crystal & symmetry & system & experiment & theory & remark & result \\
\hline
TaMnPd6 & P4/mmm & at 10 GPa & - & OFR2 & - & volume 14 A^3/atom \\
tetragonal U$_2$CoC$_2$ & I4/mmm & - & - & DFT-PBEsol & without LO-TO splitting & highest phonon wavenumber at q = 0 (without LO–TO splitting) 692 1/cm \\
rhombohedral Ti$_3$NbC$_2$N$_2$ & R3m & - & - & vdW-DF-cx & - & N(E) within ~0.2 eV of E$_F$ 0.369 states/eV per atom \\
CaPb4S5 & I4/m & - & - & SCAN & - & lowest photon energy hν with α ≥ 10 μm⁻¹ 2.054 eV; R(589 nm) 38.79 %; refractive index at 589 nm 4.235; Im(ñ) at 589 nm 0.521; refractive index at 193 nm 1.294; Im(ñ) at 193 nm 1.731 \\
rhombohedral InBiSe$_2$ & R3m & uniaxial strain ε = +1% along [1$\bar{1}$00] & - & rVV10 & - & strain energy per atom 0.367 meV per atom; σ (uniaxial, tension positive) 0.385 GPa \\
orthorhombic CdAs$_2$ & Pna2$_1$ & - & CdAs2 (I4122): band gap 1.0 eV (298 K) & revPBE0 & - & calculated bandgap energy 2.3 eV \\
triclinic Cu$_2$ZnCdGa$_2$S$_6$ & P1 & (001) in-plane biaxial strain of -1.2% & - & DFT-PBEsol & - & calculated bandgap energy 0.5 eV \\
trigonal Ga$_5$B$_3$N$_7$P & P3m1 & - & - & MACE-MPA-0 (machine-learned potential) & doubtful: it includes the strain energy of another functional's geometry & formation enthalpy -0.3 eV atom⁻¹ \\
monoclinic Ag$_3$Cu$_7$ & C2/m & - & - & PET-MAD-S 1.6 (machine-learned potential) & - & formation enthalpy 0.1 eV atom⁻¹ \\
cubic MgAu$_2$Ga & Fm$\bar{3}$m & lattice parameters set to MgAu$_2$Al values & - & revTPSS & - & N(E) within ~0.2 eV of E$_F$ 0.274 states/eV per atom \\
CSe2 & P42/mnm & - & - & rev-vdW-DF2 & - & volume 30 A^3/atom \\
cubic Ca$_2$NiO$_4$ & Fd$\bar{3}$m & lattice parameters set to Sr$_2$NiO$_4$ values & - & DFT-PBEsol & - & mean NN distance 2.064 Å; mean Ca-site bond distance (CN = 6) 2.444 Å \\
rhombohedral BaTa$_2$As$_2$O$_{11}$ & R$\bar{3}$m & +3% shear deformation between [1$\bar{1}$00] and [11$\bar{2}$0] & - & DFT (r2SCAN) & - & calculated minimum vertical band gap 3.215 eV \\
cubic perovskite TlNiF3 & Pm-3m & -2% biaxial strain in the (110) plane & - & DFT-PBEsol & - & volume 13 A^3/atom \\
hexagonal Co$_4$PdNi & P$\bar{6}$m2 & - & - & MACE-MPA-0 (machine-learned potential) & - & bulk modulus B 191 GPa \\
MnGe3S2Te2 & R-3m & - & - & DFT (r2SCAN) & - & lattice parameter a 4.003 Å; unit cell dimension c 38.89 Å; density 5.466 g/cm³; mean NN distance 2.795 Å \\
Au8Ag & I4/mmm & -0.5% uniaxial strain along [110] & - & EAM (force field) & - & strain energy per atom 0.096 meV per atom; σ (uniaxial, tension positive) -0.347 GPa \\
ScTaO4 & Pnc2 & - & - & DFT-PBEsol & - & volume 12 A^3/atom \\
tetragonal BaNb$_4$O$_6$ & P4/mmm & - & - & hybrid DFT (HSE06) & doubtful: it includes the strain energy of another functional's geometry & formation enthalpy -2.6 eV atom⁻¹ \\
trigonal Rh$_5$PtNi$_4$ & P3m1 & uniaxial strain ε = -3.6% along [0001] & - & DFT (r2SCAN) & - & N(E) within ~0.2 eV of E$_F$ 1.316 states/eV per atom; spin polarization ratio near the Fermi energy -6.79 %; maximum spin magnetic moment on a single atom 0.950 μ_B \\
enargite-type Cu$_3$PSe$_4$ & - & uniaxial strain ε = +2% along [100] & unstrained Cu3PSe4 (Pmn21): volume 20.39 Å³/atom (diffraction) & SevenNet-l3i5 (machine-learned potential) & - & volume 21 A^3/atom \\
orthorhombic Ag$_5$Co$_2$S$_4$Br & Imm2 & - & - & optPBE-vdW & - & calculated bandgap energy 0.0 eV \\
tetragonal Sr$_2$Ni$_4$CuSb$_3$ & P$\bar{4}$m2 & - & - & SevenNet-l3i5 (machine-learned potential) & - & volume 20 A^3/atom \\
tetragonal Nb$_5$Mn & P4/mmm & - & - & hybrid DFT (HSE06) & - & N(E) within ~0.2 eV of E$_F$ 0.794 states/eV per atom \\
Al7P2As4Sb & R3m & at 4 GPa & - & GFN1-xTB (tight binding) & - & volume 21 A^3/atom \\
tetragonal Fe$_4$Ni$_2$ZnGa & P$\bar{4}$m2 & - & - & DFT (r2SCAN) & - & N(E) within ~0.2 eV of E$_F$ 0.648 states/eV per atom; spin polarization ratio near the Fermi energy -44.42 %; maximum spin magnetic moment on a single atom 2.769 μ_B \\
tetragonal MgSc$_3$Au$_2$ & P4/mmm & - & - & hybrid DFT (HSE06) & doubtful: it includes the strain energy of another functional's geometry & formation enthalpy -0.6 eV atom⁻¹ \\
TaNb6 & I4/mmm & +2.4% biaxial strain in the (001) plane & - & hybrid DFT (HSE06) & - & calculated bandgap energy 0.0 eV \\
tetragonal WIr$_2$Ga & P4/mmm & - & - & hybrid DFT (HSE06) & doubtful: it includes the strain energy of another functional's geometry & formation enthalpy -0.5 eV atom⁻¹ \\
27H-SiC & - & (0001) in-plane biaxial strain of +1% & unstrained SiC (R3m): volume 10.36 Å³/atom (diffraction) & r2SCAN+D3(BJ)-ATM & - & volume 10 A^3/atom \\
tetragonal Y$_2$BiTe & P4/mmm & - & - & SevenNet-0 (machine-learned potential) & - & volume 31 A^3/atom \\
Sr & Im-3m & +0.75% biaxial strain in the (111) plane & - & WC & - & N(E) within ~0.2 eV of E$_F$ 1.452 states/eV per atom; mean Fermi velocity ⟨v$_F$⟩ 2.560 10⁵ m/s \\